Simulation summary

Task: estimate the PBEsol result for ordered Sn₀.₃Si₀.₇ (space group No. 160) ((0001) in-plane biaxial strain of +1.5%, no out-of-plane cell relaxation).
Answer: mean nearest-neighbour (NN) spacing 2.475 Å, shortest Sn–neighbor distance in the first coordination shell 2.564 Å and longest Sn–neighbour distance in the first coordination sphere 2.614 Å

Task: estimate the PBE result for an ultrathin sheet of WNI.
Answer: mean nearest-neighbour (NN) spacing 2.329 Å, geometric thickness (center to center of the outermost atoms) 2.937 Å, a-axis lattice constant 3.293 Å and average distance from the I site to its 3 nearest neighbors 2.944 Å

Q: What does PBE give for SnHfZn₂O₆ (space group No. 146) (+4.5% shear deformation between [0001] and [11-20])?
A: The mean nearest-neighbour (NN) spacing is 2.003 Å, the shortest Sn–neighbor distance in the first coordination shell is 2.055 Å and the longest Sn–neighbour distance in the first coordination sphere is 2.148 Å.

Task: estimate the rev-vdW-DF2 result for an ultrathin sheet of GeSc₂Te₄ (+1.2% in-plane biaxial strain).
Answer: mean nearest-neighbour (NN) spacing 2.852 Å, geometric thickness (center to center of the outermost atoms) 10.87 Å, shortest Te–neighbor distance in the first coordination shell 2.791 Å and longest Te–neighbour distance in the first coordination sphere 3.043 Å

Task: estimate the PBE result for WZrB₄ (space group No. 187) (+3.6% shear deformation between [1-100] and [0001]).
Answer: mean nearest-neighbour (NN) spacing 1.977 Å, shortest B–neighbor distance in the first coordination shell 1.770 Å and longest B–neighbour distance in the first coordination sphere 1.873 Å

Task: estimate the PBE result for DyPbSrSbO₆ (space group No. 216) (in the unit cell of SrBaDySbO₆).
Answer: mean nearest-neighbour (NN) spacing 2.226 Å and average distance from the Pb site to its 12 nearest neighbors 2.995 Å

Task: estimate the LDA result for Al₂Ga₂InP₅ (space group No. 44) ((010) in-plane biaxial strain of -3.6%, no out-of-plane cell relaxation).
Answer: mean nearest-neighbour (NN) spacing 2.306 Å, shortest Al–neighbor distance in the first coordination shell 2.295 Å and longest Al–neighbour distance in the first coordination sphere 2.312 Å

Task: estimate the PBEsol result for Al₂CuRu (space group No. 38) ((001) in-plane biaxial strain of -3%, no out-of-plane cell relaxation).
Answer: mean nearest-neighbour (NN) spacing 2.501 Å, shortest Cu–neighbor distance in the first coordination shell 2.521 Å and longest Cu–neighbour distance in the first coordination sphere 2.993 Å

Q: What does r²SCAN give for Ti₂ZrHfGe₄Si₄ (space group No. 21) (uniaxially strained by +1.5% along [010], zero transverse strain)?
A: The mean nearest-neighbour (NN) spacing is 2.655 Å, the shortest Ti–neighbor distance in the first coordination shell is 2.683 Å and the longest Ti–neighbour distance in the first coordination sphere is 2.965 Å.

Q: What does PBEsol give for NaSn2As2 (space group R-3m) (+1% biaxial strain in the (0001) plane, other dimensions held)?
A: The mean nearest-neighbour (NN) spacing is 2.779 Å, the shortest As–neighbor distance in the first coordination shell is 2.699 Å and the longest As–neighbour distance in the first coordination sphere is 2.699 Å.

Task: estimate the PBEsol result for α-PbO2-type SnO₂ (remark: doubtful).
Answer: mean nearest-neighbour (NN) spacing 2.038 Å, unit cell dimension c 5.240 Å and average distance from the Sn site to its 7 nearest neighbors 2.238 Å
Experiment gives it a = 4.714, b = 5.727, c = 5.214 Å (powder, X-ray diffraction, on the paper's own axes).

Task: estimate the PBEsol result for Pd₂CoFe₉ (space group No. 123) ((001) in-plane biaxial strain of +1.5%, no out-of-plane cell relaxation).
Answer: mean nearest-neighbour (NN) spacing 2.498 Å, shortest Pd–neighbor distance in the first coordination shell 2.541 Å and longest Pd–neighbour distance in the first coordination sphere 3.154 Å

Task: estimate the r²SCAN result for an ultrathin sheet of Bi₂PbTe₄.
Answer: mean nearest-neighbour (NN) spacing 3.142 Å, geometric thickness (center to center of the outermost atoms) 11.36 Å, a-axis lattice constant 4.458 Å and average distance from the Pb site to its 6 nearest neighbors 3.241 Å

Q: What does PBEsol give for ordered In₀.₄Al₀.₆As (space group No. 5) ((001) in-plane biaxial strain of -1.5%, no out-of-plane cell relaxation)?
A: The mean nearest-neighbour (NN) spacing is 2.467 Å, the shortest As–neighbor distance in the first coordination shell is 2.431 Å and the longest As–neighbour distance in the first coordination sphere is 2.612 Å.

Task: estimate the PBE result for NbTaHfN₃ (space group No. 8) (+2.25% shear deformation between [001] and [010]).
Answer: mean nearest-neighbour (NN) spacing 2.199 Å, shortest Hf–neighbor distance in the first coordination shell 2.211 Å and longest Hf–neighbour distance in the first coordination sphere 2.273 Å

Q: What does PBEsol give for an ultrathin sheet of SnCuO₂ (+1.5% in-plane biaxial strain)?
A: The mean nearest-neighbour (NN) spacing is 2.019 Å, the geometric thickness (center to center of the outermost atoms) is 1.473 Å, the shortest Cu–neighbor distance in the first coordination shell is 1.944 Å and the longest Cu–neighbour distance in the first coordination sphere is 1.944 Å.

Task: estimate the PBE result for AlScSi₂O₇ (space group No. 5) ((100) in-plane biaxial strain of +1.5%, no out-of-plane cell relaxation).
Answer: mean nearest-neighbour (NN) spacing 1.717 Å, shortest Al–neighbor distance in the first coordination shell 1.942 Å and longest Al–neighbour distance in the first coordination sphere 2.034 Å

Task: estimate the r²SCAN result for Cd₃SSe₂ (space group No. 8) (uniaxially strained by -1.5% along [001], zero transverse strain).
Answer: mean nearest-neighbour (NN) spacing 2.581 Å, shortest Se–neighbor distance in the first coordination shell 2.625 Å and longest Se–neighbour distance in the first coordination sphere 2.660 Å

Task: estimate the r²SCAN result for NbTiGe₂Si₂ (space group No. 22) (in the unit cell of TiVGe₂Si₂).
Answer: mean nearest-neighbour (NN) spacing 2.530 Å and average distance from the Nb site to its 10 nearest neighbors 2.687 Å

Task: estimate the rev-vdW-DF2 result for NiAsS₃ (space group No. 12) (in the unit cell of NiPS₃).
Answer: mean nearest-neighbour (NN) spacing 2.293 Å and average distance from the As site to its 4 nearest neighbors 2.390 Å

Task: estimate the PBEsol result for Al₁₂MoWTa₂ (space group No. 47) (+4.5% shear deformation between [001] and [010]).
Answer: mean nearest-neighbour (NN) spacing 2.692 Å, shortest W–neighbor distance in the first coordination shell 2.694 Å and longest W–neighbour distance in the first coordination sphere 2.881 Å

Q: What does LDA give for Ti₂SrBaO₆ (space group No. 123) (in the unit cell of BaSrZr₂O₆)?
A: The mean nearest-neighbour (NN) spacing is 2.214 Å and the average distance from the Ti site to its 6 nearest neighbors is 2.061 Å.

Q: What does PBEsol give for RbI (space group No. 221) (in the unit cell of KI)?
A: The mean nearest-neighbour (NN) spacing is 3.661 Å and the average distance from the Rb site to its 8 nearest neighbors is 3.661 Å.

Task: estimate the r²SCAN result for VTaZrSi₆ (space group No. 3) (uniaxially strained by +1.5% along [010], zero transverse strain).
Answer: mean nearest-neighbour (NN) spacing 2.566 Å, shortest V–neighbor distance in the first coordination shell 2.544 Å and longest V–neighbour distance in the first coordination sphere 2.847 Å

Q: What does PBE+D3(BJ) give for Sb2Se3 (space group Pnma) (+3% uniaxial strain along [010], other dimensions held)?
A: The mean nearest-neighbour (NN) spacing is 2.692 Å, the shortest Sb–neighbor distance in the first coordination shell is 2.634 Å and the longest Sb–neighbour distance in the first coordination sphere is 3.156 Å.

Q: What does PBE give for CoNiGe2 (space group Pmc21) (+2% biaxial strain in the (100) plane, other dimensions held)?
A: The mean nearest-neighbour (NN) spacing is 2.368 Å, the shortest Ni–neighbor distance in the first coordination shell is 2.375 Å and the longest Ni–neighbour distance in the first coordination sphere is 2.945 Å.

Q: What does PBE+D3(BJ) give for ZrHf₂S₆ (space group No. 12) ((001) in-plane biaxial strain of +1%, no out-of-plane cell relaxation)?
A: The mean nearest-neighbour (NN) spacing is 2.545 Å, the shortest Hf–neighbor distance in the first coordination shell is 2.542 Å and the longest Hf–neighbour distance in the first coordination sphere is 2.546 Å.

Task: estimate the PBE result for ZrHf₂SiO₈ (space group No. 25) (in the unit cell of Hf₂ZrTiO₈).
Answer: mean nearest-neighbour (NN) spacing 2.008 Å and average distance from the Si site to its 4 nearest neighbors 1.950 Å

Task: estimate the r²SCAN result for K2Na2H4SeS3 (space group Cm) (+6.75% shear strain between [100] and [010]).
Answer: mean nearest-neighbour (NN) spacing 1.847 Å, shortest H–neighbor distance in the first coordination shell 1.344 Å and longest H–neighbour distance in the first coordination sphere 1.468 Å

Task: estimate the PBE result for AlGaPSb (space group No. 24) (+1.8% shear deformation between [100] and [001]).
Answer: mean nearest-neighbour (NN) spacing 2.486 Å, shortest P–neighbor distance in the first coordination shell 2.431 Å and longest P–neighbour distance in the first coordination sphere 2.467 Å

Task: estimate the PBE result for RbNaF2 (space group R-3m) (on the lattice of CsNaF2).
Answer: mean nearest-neighbour (NN) spacing 2.657 Å and average distance from the Rb site to its 6 nearest neighbors 2.866 Å

Task: estimate the PBEsol result for GaAlAsSb (space group R3m) (+1.5% uniaxial strain along [0001], other dimensions held).
Answer: mean nearest-neighbour (NN) spacing 2.529 Å, shortest As–neighbor distance in the first coordination shell 2.493 Å and longest As–neighbour distance in the first coordination sphere 2.528 Å